Computed values

Formula; Space group; Case; Method; Remark; Result; lab value
SrBi4O6Br2; I4/mmm; -; PBEsol; doubtful: it includes the strain energy of another functional's geometry; formation energy -1.46 eV per atom; -
Mn2Au10AlIn; I4/mmm; ferromagnetic (101) sheets with alternating magnetization; PBEsol; -; "DOS within ~0.4 eV of E_F 0.472 states/eV per atom; maximum atom-resolved spin moment 3.978 Bohr magnetons; energy referenced to the solution from a ferromagnetic initial guess 48.95 meV per Mn atom"; -
Ti2CN; C2/m; -; PET-OMAD-S (machine-learned potential); -; formation energy -1.50 eV per atom; -
YCuSi; P4/nmm; at 6 GPa; r2SCAN; -; V/N 17.4 A^3/atom; YCuSi (P63/mmc) at ambient pressure: volume = 18.49 Å³/atom (diffraction)
Fr3RbCu4; Pmmm; +1% biaxial (001) strain at constant perpendicular cell length; r2SCAN+rVV10+SOC; -; "strain-induced change in total energy 0.634 meV/atom; mean biaxial stress (tension positive) 0.267 GPa"; -
YSc2Au3; P4/mmm; -; rev-vdW-DF2; -; V/N 20.4 A^3/atom; -
FeAu7; Fm-3m; -; PBEsol; -; "density ρ 17.70 g cm⁻³; average nearest-neighbor distance 2.876 angstrom; lattice parameter a 8.136 angstrom; mean Au-site bond distance (CN = 12) 2.876 angstrom"; -
Ta2CoAl4; Cm; -; HSE06; -; V/N 15.5 A^3/atom; -
SrCu2O2; I41/amd; -; DD-r2SCANH; -; calculated band gap 3.50 eV; band gap = 3.2 eV (p-type)
CsUTiTe5; Pmma; -; SevenNet-l3i5 (machine-learned potential); -; V/N 35.2 A^3/atom; -
YCo2In; P63/mmc; -; BEEF-vdW; -; formation energy -0.09 eV per atom; -
Ga4Al4Te3SeS4; P3m1; -; LDA; doubtful; average electron effective mass 0.21 m_0; -
C7H7NO3S; P-1; -; N12; -; calculated minimum direct band gap 1.779 eV; -
MgSb2O6; P-31m; -; PBEsol; doubtful; m_h* (harmonic average over directions) 3.071 m_0; -
CrPd5Te; P4/mmm; pressurized to 8 GPa; r2SCAN; -; "lattice parameter a 3.908 angstrom; lattice constant c 7.379 angstrom; density ρ 10.49 g cm⁻³; average nearest-neighbor distance 2.666 angstrom; shortest Te–neighbor distance in the first coordination shell 2.636 angstrom; longest Te bond length in the first coordination shell 2.636 angstrom"; -
AuRuNiSi3; Pm; -; HSE06; -; formation energy -0.32 eV per atom; -
TiWS2Se2; P-3m1; -; LDA; -; formation energy -0.98 eV per atom; -
La2FeIr4Si3; P-4m2; -; PET-OMat-S (machine-learned potential); "not the ground state; without LO-TO splitting"; maximum zone-center phonon frequency (no LO-TO splitting) 414 cm⁻¹; -
Co2PtAl4; R-3m; -; LDA; -; formation energy -0.70 eV per atom; -
SrPb2Te3; P-3m1; -; SCAN+rVV10; -; formation energy -0.88 eV per atom; -
LuFeNO; P4/mmm; -; HSEsol; -; V/N 11.8 A^3/atom; -
Cd4HgSTe4; R3m; -; PET-OMAD-S (machine-learned potential); -; "elastic stiffness c44 11.63 GPa; ν_VRH 0.359; longitudinal sound velocity v_l (polycrystalline) 3.113 km/s; speed of sound (shear waves, polycrystal) 1.462 km/s; Debye temperature derived from elastic moduli 153.8 K"; -
KTlCa2Br6; R3; -; PBEsol; -; average electron effective mass 0.74 m_0; -
AuCu3; Pmm2; -; EAM (force field); -; bulk modulus B_0 120 GPa; AuCu3 (Pm-3m): bulk modulus = 152 GPa